Calculated properties

MnCo2Pt9 (P4/mmm)
functional: TM
remark: doubtful: it includes the strain energy of another functional's geometry
ΔE_f: -0.2 eV atom⁻¹

cubic SiSe2 (Pa-3)
functional: SevenNet-0 (machine-learned potential)
remark: doubtful: it includes the strain energy of another functional's geometry
ΔE_f: 0.1 eV atom⁻¹
experimental value: SiSe2 (Ibam): formation enthalpy -180 kJ/mol (298 K, thermochemical tables)

tetragonal Yb2PdAuSb2 (P-4m2)
functional: SevenNet-l3i5 (machine-learned potential)
elastic constant C44: 19.15 GPa
Hill-averaged Poisson ratio: 0.362
polycrystalline longitudinal sound velocity: 3.154 km s⁻¹
S-wave velocity of the polycrystalline material: 1.465 km s⁻¹
Debye characteristic temperature from elastic data: 168.2 K

monoclinic SrCoNiP2 (C2)
functional: r²SCAN
ΔE_f: -0.9 eV atom⁻¹

orthorhombic ordered In0.4Al0.6P0.2As0.8 (Imm2)
functional: GGA-PBEsol
ΔE_f: -0.3 eV atom⁻¹

orthorhombic IrCo6Pt5 (Cmmm)
functional: HSE
calculated band gap: 0.0 eV

tetragonal ordered Al0.5Ga0.5Ni3 (P4/mmm)
functional: r²SCAN
average DOS within approximately ±0.2 eV of the Fermi level: 0.561 states/eV per atom
spin polarisation near the Fermi level: -62.12 %
maximum spin magnetic moment on a single atom: 0.360 Bohr magnetons

LiAuAl2Se4 (I-42m)
functional: HSE
volume per atom: 23 Å^3/atom